{"formula": "PbMg7Se6Te2", "sg": "Amm2", "case": "[001] axis strained uniaxially by +1.2%", "xc": "r2SCAN", "theoretical Eg^dir [eV]": 2.292}
{"formula": "rock-salt NaH", "case": "+2.4% strain along [001], no Poisson relaxation", "xc": "PBE+D3(BJ)", "E_strain [meV atom⁻¹]": 1.145, "axial stress under uniaxial loading (tensile positive) [GPa]": 1.168}
{"formula": "Nb2CdSr3O9", "sg": "P-3m1", "case": "in the Sr3MgNb2O9 lattice", "xc": "LDA", "theoretical band gap Eg [eV]": 2.6}
{"formula": "MoWS2Se2", "sg": "P-6m2", "xc": "GFN1-xTB (tight binding)", "elastic constant C13 [GPa]": 11.94, "elastic constant C33 [GPa]": 78.30, "elastic constant C44 [GPa]": 9.36, "Poisson's ratio from the Hill-averaged bulk and shear moduli": 0.266}
{"formula": "In2SeS", "sg": "P-6m2", "case": "ordered, space group P-6m2, 33% unlike pairs", "xc": "PET-OMat-S+D3(BJ) (machine-learned potential)", "V/N [Å^3/atom]": 28}
{"formula": "SnGeS3Se", "sg": "P1", "case": "+1.5% biaxial strain in the (001) plane", "xc": "r2SCAN", "longest Se–X distance (X = first-shell neighbor) [Å]": 2.539, "lattice strain Δd/d0 of the (001) planes [%]": -1.746}
{"formula": "Rh3OsB8", "sg": "Amm2", "case": "-1.6% (001) biaxial strain", "xc": "SevenNet-l3i5 (machine-learned potential)", "V/N [Å^3/atom]": 9}
{"formula": "AgNS2", "sg": "Imm2", "case": "external pressure of 2 GPa", "xc": "r2SCAN+D3(BJ)", "a-axis length [Å]": 2.748, "b-axis length [Å]": 9.273, "lattice constant c [Å]": 5.208, "ρ [g/cc]": 4.655, "mean nearest-neighbour distance [Å]": 1.769, "shortest center-to-vertex distance in the Ag coordination polyhedron [Å]": 2.125}
{"formula": "VNbTi2O8", "sg": "Pmmm", "xc": "PBE", "density of states within about 0.4 eV of the Fermi energy [states/eV per atom]": 0.419, "spin polarisation of the electronic states near the Fermi level [%]": 60.04, "highest spin moment of any atom [μ_B]": 1.091}
{"formula": "brunogeierite (Fe2GeO4)", "xc": "r2SCAN", "enthalpy of formation [eV atom⁻¹]": -1.6}
{"formula": "In2Ga2Sr", "sg": "Imm2", "case": "-2.4% (010) biaxial strain", "xc": "SevenNet-l3i5 (machine-learned potential)", "E_strain [meV atom⁻¹]": 3.282, "mean in-plane stress (negative in compression) [GPa]": -0.889}
{"formula": "LiRb5Se3", "sg": "P-62m", "case": "external pressure of 2 GPa", "xc": "PBE", "a-axis length [Å]": 8.835, "lattice constant c [Å]": 4.747, "ρ [g/cc]": 3.473, "mean nearest-neighbour distance [Å]": 2.970, "average first-shell bond length around the Rb site [Å]": 3.402}
{"formula": "Ti2PBr", "sg": "P-6m2", "case": "+1% biaxial strain in the (0001) plane", "xc": "PBE", "V/N [Å^3/atom]": 17}
{"formula": "tetragonal Mo2B", "sg": "I4/mcm", "xc": "PBEsol", "V/N [Å^3/atom]": 12, "measured": "volume 12.15 Å³/atom (diffraction)"}
{"formula": "stishovite (SiO2)", "case": "external pressure of 1.5 GPa", "xc": "BKS (force field)", "H − H(Fd-3m) [meV atom⁻¹]": -221.2}
{"formula": "AlYO3", "sg": "I4/mcm", "xc": "GW (G₀W₀@PBE)", "theoretical Eg^dir [eV]": 5.551}
{"formula": "InGaN2", "sg": "P3m1", "xc": "PET-OMAD-S (machine-learned potential)", "remark": "without LO-TO splitting", "maximum zone-center phonon frequency (no LO-TO splitting) [1/cm]": 671}
{"formula": "BiZn2", "sg": "P6/mmm", "xc": "LDA", "V/N [Å^3/atom]": 20}
{"formula": "ZnMgO2", "sg": "R3m", "case": "-2.25% (10-10) biaxial strain", "xc": "PBEsol", "remark": "doubtful", "harmonic mean of the directional hole effective masses [m_0]": 0.707}
{"formula": "Ga2AlN3", "sg": "R3", "case": "+1.2% biaxial strain in the (0001) plane", "xc": "PBE", "remark": "without LO-TO splitting", "maximum zone-center phonon frequency (no LO-TO splitting) [1/cm]": 667}
{"formula": "chalcopyrite AlCuS2", "sg": "I-42d", "xc": "PBEsol", "ρ [g/cc]": 3.557, "mean nearest-neighbour distance [Å]": 2.269, "a-axis length [Å]": 5.254, "lattice constant c [Å]": 10.46, "mean distance between the aluminum site and the 4 closest atoms [Å]": 2.267, "measured": "density 3.45 g/cm³, a = 5.32, c = 10.43 Å (chalcopyrite, 298 K)"}
{"formula": "Hf2CN", "sg": "R-3m", "case": "-1% (0001) biaxial strain", "xc": "PBEsol", "density of states within about 0.2 eV of the Fermi energy [states/eV per atom]": 0.222, "mean magnitude of the group velocity on the Fermi surface [10⁵ m/s]": 9.097, "E_strain [meV atom⁻¹]": 4.337, "mean in-plane stress (negative in compression) [GPa]": -5.927}
{"formula": "Hf3CaBa2O9", "sg": "Cmmm", "xc": "MACE-MPA-0 (machine-learned potential)", "remark": "without LO-TO splitting", "maximum zone-center phonon frequency (no LO-TO splitting) [1/cm]": 791}
{"formula": "La2GeSiO7", "sg": "Cm", "case": "in the In2GeSiO7 lattice", "xc": "PBEsol", "remark": "without LO-TO splitting", "maximum zone-center phonon frequency (no LO-TO splitting) [1/cm]": 1009}
{"formula": "Zn3SeTe2", "sg": "I-4m2", "xc": "PBEsol", "lowest optical-branch frequency at the BZ center (negative for an imaginary mode) [1/cm]": 50.68}
{"formula": "Al3ScN4", "sg": "P3m1", "xc": "PBE", "harmonic mean of the directional hole effective masses [m_0]": 1.379}
{"formula": "monoclinic YLiO2", "xc": "PBE", "a-axis length [Å]": 6.249, "b-axis length [Å]": 6.130, "lattice constant c [Å]": 6.347, "ρ [g/cc]": 4.028, "mean nearest-neighbour distance [Å]": 1.996, "β angle of the conventional unit cell [°]": 119.9, "measured": "a = 6.116, b = 6.189, c = 6.197 Å (structure determination, on the paper's own axes); YLiO2 (phase not stated): density 4.12 g/cm³"}
{"formula": "TiCoGd2O6", "sg": "Fm-3m", "xc": "r2SCAN", "remark": "doubtful: it includes the strain energy of another functional's geometry", "enthalpy of formation [eV atom⁻¹]": -2.9}
{"formula": "ZnCdS2", "sg": "P3m1", "xc": "HSE06", "theoretical band gap Eg [eV]": 2.3}
{"formula": "ZnCdGe2O6", "sg": "R3", "xc": "r2SCAN", "V/N [Å^3/atom]": 11}
{"formula": "MoWS2Te2", "case": "2D sheet", "xc": "r2SCAN", "theoretical band gap Eg [eV]": 1.4}
{"formula": "NbFeS4", "sg": "P-6m2", "xc": "PBE+D3(BJ)", "total magnetic moment per atom [μB/atom]": 0.2}